Calculated properties

We ran r²SCAN on tetragonal Tl4Al6SiS13 [I-4c2, #120] and found that its formation energy from the elements is -1.08 eV/atom.
When MgFe5V6O24 [P1] is calculated with r2SCAN+U, the decomposition energy (negative if stable) is 30 meV atom⁻¹.
We ran r²SCAN on tetragonal CsCa3O [P4mm, #99] and found that its formation energy from the elements is -1.23 eV/atom.
We ran G0W0 with spin-orbit coupling on triclinic Sn3(SO4)2(SeO4)4 [P-1, #2] and found that its computed bandgap energy is 5.67 eV.
When a (100) slab of tetragonal TiCoGa5 [P4/mmm, #123] (spin-unpolarized) is calculated with r²SCAN, the γ_surf is 1.15 J/m².
We ran r2SCAN+U on orthorhombic HgCrO4 [Cmcm, #63] and found that its V/N is 15.0 Å³/atom.
We ran r²SCAN on a neutral Cu vacancy in Cs2Cu4ScReTe4Se4 [C2] (Cu-rich) and found that its energy of formation is 0.82 eV.
We ran r²SCAN on cubic Ti6Sn2B [Fm-3m, #225] and found that its V/N is 16.8 Å³/atom.
When Tl2Ta4O11 [C2/c] is calculated with HSE, the total magnetic moment per atom is 0.00 Bohr magnetons per atom.
We ran r²SCAN on monoclinic NdTa3O9 [P2_1/m, #11] and found that its V/N is 12.9 Å³/atom. In experiments on it, the volume is 12.79 Å³/atom (diffraction).
We ran HSE on cubic Ag2SO2 [P2_13, #198] and found that its computed bandgap energy is 1.95 eV.
When hexagonal Mg2RhSi [P6_3/mmc, #194] is calculated with r²SCAN, the bulk elastic modulus is 100 GPa.
We ran r²SCAN on orthorhombic Co13Ni3 [Amm2, #38] and found that its density is 9.20 g/cm^3, its decomposition energy (negative if stable) is 25 meV atom⁻¹, its cohesive energy of the solid is 4.70 eV/atom and its density of states at the Fermi energy is 0.73 per eV per atom.
When InGaN2 [Pmc21] is calculated with r2SCAN+rVV10, the total magnetic moment per atom is 0.00 Bohr magnetons per atom.
When orthorhombic Zr3Ru2OsB3 [Amm2, #38] is calculated with r²SCAN, the formation energy from the elements is -0.74 eV/atom.
When rhombohedral Sc2SbSe [R-3m, #166] is calculated with r²SCAN, the bulk elastic modulus is 76 GPa.
We ran r²SCAN on a (010) slab of orthorhombic Pd5Au4In [Cmmm, #65] and found that its work function φ is 5.23 eV.
We ran HSE on monoclinic Tl2Si2O7 [C2/m, #12] and found that its computed minimum vertical gap between the valence and conduction bands is 3.26 eV and its computed electronic band gap E_g with SOC included is 2.65 eV.
We ran the study of doping limits (r2SCAN+rVV10, against HSE06's band edges) on hexagonal InGaTe2 [P-6m2, #187] and found that its p-type Fermi level limit above E_v is -0.70 eV.
When hexagonal Pt4Sn3Ge [P6_3/mmc, #194] is calculated with r²SCAN, the density is 12.78 g/cm^3, the cohesive energy of the solid is 5.05 eV/atom and the density of states at the Fermi energy is 0.284 per eV per atom.
We ran LDA on La2SbTe [R-3m] and found that its formation energy from the elements is -1.47 eV/atom.
We ran r2SCAN+rVV10 on monoclinic Cs2SnSeS2 [C2/m, #12] and found that its total magnetic moment per atom is 0.00 Bohr magnetons per atom.
When a (20-21) slab of kagome CoSn is calculated with r²SCAN, the γ_surf is 1.22 J/m².
When a (11-2) slab of monoclinic La2PtGe [P2_1/m, #11] is calculated with r²SCAN, the γ_surf is 0.85 J/m².
When a (211) slab of cubic Sr3LaTi4O12 [Im-3, #204] is calculated with r²SCAN, the γ_surf is 1.50 J/m².
When rhombohedral Co2Ni5Ga4Sb4 [R-3m, #166] is calculated with r2SCAN+rVV10, the bulk elastic modulus is 143 GPa.
We ran r2SCAN+rVV10 on monoclinic BiS2 [P2_1/m, #11] and found that its formation energy from the elements is -0.34 eV/atom.
We ran r2SCAN+rVV10 on orthorhombic Mg2ThTe4 [Pnma, #62] and found that its V/N is 29.4 Å³/atom.
We ran r²SCAN on trigonal Y13Hf16N30 [P-3m1, #164] and found that its total magnetic moment per atom is 0.00 Bohr magnetons per atom.
When NaLiGd2Mg2Si2O8F4 [I41/acd] is calculated with r2SCAN+U, at the ground state's structure, the estimated energy separation from the Ce³⁺ 5d state to the conduction band minimum is 0.75 eV.
We ran r²SCAN on tetragonal YScMg14 [P4/mmm, #123] and found that its total magnetic moment per atom is 0.00 Bohr magnetons per atom.
We ran HSE on HfTaN3 [Pnma] and found that its computed bandgap energy is 0.00 eV.